Crystal	Symmetry	Case	Method	Remark	Result	observed
BaPd₆Sb₄	P-6m2, no. 187	neutral antimony antisite on the palladium site (Sb_Pd) (6-fold site), supercell size: 33 atoms, reference: pure elements	r²SCAN	-	defect formation enthalpy ΔH_f 1.6 eV	-
LiMnPO₅	P-1, no. 2	silicon substitutional on phosphorus (Si_P), site fraction 1/4	HSE06	-	cell length a 5.115 angstrom; b lattice parameter 5.183 angstrom; lattice parameter c 6.920 angstrom; ⟨d⟩ from the doped site to its 4 NNs 1.623 angstrom; volumetric strain based on volume per atom 1.655 %	-
MoRh₇	Fm-3m, no. 225	neutral molybdenum antisite on the rhodium site (Mo_Rh) (next to 2 Mo and 10 Rh), Rh-rich limit, 32-atom supercell	HSE06	doubtful: it includes the strain energy of another functional's geometry	defect formation enthalpy ΔH_f 0.5 eV	-
Zr₂CuP	Amm2, no. 38	silver substitutional on copper (Ag_Cu), site fraction 1/7	SCAN+rVV10	doubtful: it includes the strain energy of another functional's geometry	ΔE_sub 1.1 eV	-
tetragonal Cu₂CdGeSe₄	-	ruthenium substitutional on copper (Ru_Cu), x_Ru = 10%	PBEsol	doubtful: the moment doesn't fit the electron count, so bands are partly filled on this k-mesh	total spin moment m_s of the cell 2.63 μB; largest atomic spin magnetic moment 1.280 μB	-
SrMgLaIn	-	(110) film, approx. thickness 14 Å, Cd instead of the outermost In	vdW-DF2	-	workfunction 3.3 eV	-
LaCoSb₂	P4/nmm, no. 129	(100) surface, film 6.5 angstroms in thickness	HSE06	-	workfunction 4.0 eV	-
AgTl₂CrCl₆	C2/m, no. 12	(010) surface, film 10.3 angstroms in thickness	HISS	-	net magnetic moment μ 0.3 μB/atom	-
ScHfRh6	P4/mmm	-	r²SCAN	-	V/N 15 A^3/atom	-
MoSi2-type Ti2Pd	I4/mmm	Fe substituting for Pd, 1 in 9	r²SCAN	doubtful	ΔE_sub 1.5 eV	-
Ti₃AuC	Pm-3m, no. 221	neutral vacant carbon site (Va_C), supercell size: 40 atoms, reference: pure elements	HSE06	doubtful: it includes the strain energy of another functional's geometry	defect formation enthalpy ΔH_f 3.2 eV	-
MgNiO₂	P-6m2, no. 187	-	r²SCAN	-	largest atomic spin magnetic moment 1.635 μB	-
ScMnPt2	P4/mmm	neutral Mn vacancy, 32-atom cell, from the pure elements	r²SCAN	-	defect formation enthalpy ΔH_f 1.3 eV	-
CaZn3Al	I4mm	-	PET-MAD-S 1.6 (machine-learned potential)	-	lowest q = 0 optical phonon frequency ν_opt (minus sign if imaginary) 61.07 1/cm	-
NbNiGe	Pnma, no. 62	(100) surface, film 12.5 angstroms in thickness	PBEsol+DMFT	-	largest local d moment surviving at long times in the paramagnet 0.297 μB; max. d-shell μ_inst 1.809 μB; quasiparticle mass enhancement factor m*/m_b 1.243	-
Ta₂BSe₂	-	sheet	TASK	-	workfunction 5.1 eV	-
MgHg₂S₃	Cmc2₁, no. 36	-	PBEsol	-	ΔH_f -0.6 eV per atom	-
Ir4Co5	I4/mmm	(100) surface, 7.7 Å film	LDA	doubtful: it includes the strain energy of another functional's geometry	surface energy γ 3.9 J/m2	-
TbAgTe₂	P-42₁m, no. 113	(001) surface, film 9.4 angstroms in thickness	PBEsol	not the ground state	surface energy γ 0.3 J/m2	-
ordered Al₀.₃In₀.₁Ga₀.₆P	P1, no. 1	-	r²SCAN+D3(BJ)	doubtful	CBM effective mass 0.38 mₑ	-
CsRb₂Au₃As₂	R-3m, no. 166	silver substitutional on gold (Ag_Au), site fraction 1/12	PBEsol	-	ΔE_sub 0.3 eV	-
LiO	C2/m, no. 12	-	RS-DDH	-	theoretical width of the largest electronic gap close to E_F 7.133 eV; theoretical energy gap between occupied and unoccupied states 7.133 eV	LiO (P63/mmc): optical gap = 3.0 eV (powder, 295 K, UV/Vis diffuse reflectance)
NbTi₅O₁₂	C2/m, no. 12	-	optPBE-vdW	-	electronic DOS in a window of about ±0.4 eV centered on the Fermi energy 0.463 states/eV per atom	-
Ti₅RuFe₄	P4/mmm, no. 123	-	LDA	-	theoretical band-gap energy 0.0 eV	-